{"compound": "β-HfMo2O8", "space_group": "C2/c", "method": "r2SCAN", "a-axis length [Å]": 11.45, "b-axis lattice constant [Å]": 7.881, "cell length c [Å]": 7.444, "measured": "a = 11.414, b = 7.91, c = 7.439 Å (powder X-ray diffraction, on the paper's own axes)"}
{"compound": "Y2Pd3Pt3Si", "space_group": "P1", "method": "r2SCAN", "density ρ [g/cc]": 11.66, "avg. NN distance rNN [Å]": 2.497, "a-axis length [Å]": 5.650, "b-axis lattice constant [Å]": 5.673, "cell length c [Å]": 6.533, "average Pt nearest-neighbor distance [Å]": 2.369}
{"compound": "ZrNbTe4", "space_group": "C2/m", "system": "neutral Zr-on-Nb antisite, 36-atom cell", "method": "r²SCAN+D3(BJ)", "electronic DOS in a window of about ±0.4 eV centered on the Fermi energy [states/eV per atom]": 0.491}
{"compound": "RuCoAl", "space_group": "F-43m", "system": "V(Co)^{×}, 24-atom cell", "method": "PBEsol", "electronic DOS in a window of about ±0.4 eV centered on the Fermi energy [states/eV per atom]": 0.992, "spin polarization ratio near the Fermi energy [%]": -4.74, "net spin magnetic moment per cell [Bohr magnetons]": 15.52, "largest single-site spin moment (m_max) [Bohr magnetons]": 1.597}
{"compound": "BaPdP", "space_group": "P213", "system": "Pd(P)^{×}, 24-atom cell", "method": "HSE06", "electronic DOS in a window of about ±0.4 eV centered on the Fermi energy [states/eV per atom]": 0.346}
{"compound": "Sr3Zn8Ga3", "space_group": "P-1", "system": "neutral Ga vacancy (5-fold site), 28-atom cell", "method": "r2SCAN", "average outward breathing displacement of the defect's nearest neighbours [Å]": 0.143, "largest displacement of a host atom [Å]": 0.498}
{"compound": "CdSn2Se2S", "space_group": "I4/mmm", "method": "TM", "electronic DOS in a window of about ±0.4 eV centered on the Fermi energy [states/eV per atom]": 0.092}
{"compound": "wurtz-stannite Cu2CdSiSe4", "system": "Bi(Si), 1 in 4", "method": "r2SCAN", "energy of substitution [eV]": 1.63}
{"compound": "Pt3Sb2", "space_group": "Ibam", "system": "(010) face, 11.0 Å film", "method": "PET-MAD-S 1.6 (machine-learned potential)", "E_surf [J/m^2]": 0.67}
{"compound": "NdCu2In", "space_group": "Fm-3m", "method": "PET-OMat-S (machine-learned potential)", "atomic volume [Å3/atom]": 19.3, "measured": "volume = 19.10 Å³/atom (diffraction)"}
{"compound": "YPdBC", "space_group": "P4/nmm", "system": "B(C)^{×}, 32-atom cell, from the pure elements", "method": "PET-MAD-S 1.6 (machine-learned potential)", "formation energy E_f [eV]": 1.28}
{"compound": "SnGeTe3", "space_group": "Ima2", "system": "Bi substituting for Sn, 1 in 6", "method": "PBEsol", "a-axis length [Å]": 4.176, "b-axis lattice constant [Å]": 12.58, "cell length c [Å]": 11.84, "mean distance between the dopant and its 6 nearest neighbours [Å]": 3.122, "change in cell volume per atom [%]": 0.268}